Computed values

| Formula | Symmetry | Case | Functional | Remark | Result | measured |
|---|---|---|---|---|---|---|
| V3AuCu | I4mm | - | r²SCAN | - | ρ_calc 10.05 g/cm³; mean NN distance 2.582 Å; cell parameter a 3.069 Å; unit cell dimension c 14.50 Å; average distance from the Au site to its 14 nearest neighbors 2.830 Å | - |
| Ra2AsI | R-3m, rhombohedral | -2% uniaxial deformation along [11-20] | GGA-PBEsol | - | energy relative to the unstrained structure 1.691 meV atom⁻¹; uniaxial stress (+ tensile, − compressive) -0.612 GPa | - |
| LuCuSn | P6_3mc, hexagonal | - | HSE06 | - | calculated band gap Eg 0.0 eV | - |
| PbCdSn2Te4 | P2/m, monoclinic | - | BEEF-vdW | without LO-TO splitting | highest-frequency Γ mode without LO–TO splitting 108 cm-1 | - |
| MgPbHg2S4 | I-42m, tetragonal | - | HSE06 | - | ρ_calc 5.817 g/cm³; mean NN distance 2.533 Å; cell parameter a 6.107 Å; unit cell dimension c 11.65 Å; average distance from the Pb site to its 4 nearest neighbors 2.830 Å | - |
| NiRh5 | P-6m2 | - | PET-OMat-S (machine-learned potential) | - | elastic stiffness constant C44 54.26 GPa; Poisson's ratio νH in the Hill approximation 0.336; polycrystalline longitudinal elastic wave velocity vl 5.408 km s⁻¹; isotropic aggregate VS 2.687 km s⁻¹; ΘD (elastic) 375.5 K | - |
| ordered CsMgP0.5Sb0.5 | P4mm, tetragonal | - | GGA-PBEsol | - | lowest zone-center optical phonon frequency (negative if imaginary) 52.96 cm-1 | - |
| ordered CuAl0.5Ga0.5O2 | P-3m1, trigonal | 1/1 SL | revTPSS | doubtful | harmonic average of the effective mass of holes over crystal directions 4.144 mₑ | - |
| SnGeSiO6 | P312, trigonal | -3% (0001) biaxial strain | r²SCAN | without LO-TO splitting | highest-frequency Γ mode without LO–TO splitting 825 cm-1 | - |
| ordered Ta0.75Nb0.25VAl | Pmm2, orthorhombic | - | LDA | doubtful: it includes the strain energy of another functional's geometry | mixing enthalpy with respect to Imma TaVAl and Imma NbVAl 1.424 meV atom⁻¹ | - |
| Rh2In3 | P-3m1 | - | vdW-DF-cx | without LO-TO splitting | highest-frequency Γ mode without LO–TO splitting 200 cm-1 | - |
| PdSn2 | Fm-3m, cubic | - | LDA | - | formation enthalpy -0.4 eV per atom | PdSn2 (I41/acd): formation enthalpy = -150 kJ/mol (at 300 K, by direct drop calorimetry) |